compound; space group; case; expt.; functional; remark; theoretical band gap [eV]
CsWSO6; P312; -; -; LAK; -; 0.0
Rh3NiAl6; Amm2; pressurized to 12 GPa; -; PBEsol; -; 0.0
Ca2MnSbO6; C2/m; [001], [010] shear strain component = +3.6%; -; HSE06; not the ground state; 2.5
WCl6; R-3; -; -; HSE06+D3; -; 2.8
Ca2Y3ScO8; Cm; -; -; HSE06; -; 4.6
ordered AuGaSe1.5S0.5; Fmm2; -; -; HSE06; -; 1.6
Cd6HgTe7; R3m; -; -; HSE06; -; 1.1
Hf6CoGa2; P-62m; pressurized to 8 GPa; -; HSE06; -; 0.0
MgTaRu2; P4/mmm; -; -; HSE06; -; 0.0
BaCu4As2; R-3m; (0001) plane strained biaxially by +1.6%, remaining dimensions unchanged; -; HSE06; -; 0.0
ZrCu3S4; P-43m; -; -; OFR2; -; 0.0
PbGe7SeTe7; Cm; -3% uniaxial deformation along [100]; -; HSE06; doubtful: the cell's symmetry or starting geometry may have kept it from a lower structure; 0.7
MgTiRh4Zn2; P4/mmm; ordering with P4/mmm symmetry, 67% of pairs unlike; -; HSE06; -; 0.0
Mo2VReTe8; Imm2; -1% (010) biaxial strain; -; r2SCAN+rVV10; -; 0.7
C3H6N10Se3; P1; pressurized to 2 GPa; -; r2SCAN; -; 0.3
C4H5ClN2O4; P21/c; pressurized to 3 GPa; -; rVV10; -; 3.1
Sr2UCu2S5; C2/m; -; -; HSE06; -; 1.5
BaPb3; Pm-3m; -; BaPb3 (R-3m): band gap = 0 eV (a metal, no gap); HSE06; -; 0.0
Nb3W3Mo2; Cmm2; +2% uniaxial deformation along [100]; -; PBEsol; -; 0.0
Ta2CrFeRu2; C2/m; +1.5% uniaxial deformation along [100]; -; MS-B86bl; doubtful; 0.0
Co4InSn2Sb; I4/mmm; -; -; LDA; -; 0.0
MgMnSe2; P-4m2; pressurized to 6 GPa; -; HSE06; -; 2.3
ordered GdCuAl0.5Ga2.5; Amm2; -; -; HSE06; -; 0.0
CdBe4S3Te2; Imm2; [001], [100] shear strain component = +2.25%; -; HSE06; -; 1.6
SnPt2Se6; C2/m; -1% uniaxial deformation along [010]; -; LDA; -; 0.5
InS; Pnnm; -; band gap = 2.07 eV (orthorhombic, 4.2 K); r2SCANh; -; 2.3
Ta3Nb7; C2/m; +1% biaxial strain in the (010) plane; -; PBEsol; -; 0.0
CdSnAs2; Fdd2; -; CdSnAs2 (chalcopyrite, I-42d): band gap = 0.26 eV (0 K); r2SCAN+rVV10; -; 0.0
FeCoPd4Ni10; C2/m; +1% uniaxial deformation along [010]; -; PBEsol; -; 0.0
WNb10; C2/m; using the WMo10 cell parameters; -; HSE06; -; 0.0
ordered Ge0.2Si0.8C; P3m1; -; -; HLE17; -; 2.5
ordered Hf0.5Ti0.5MoO5; P-1; -; -; HSE06; -; 3.8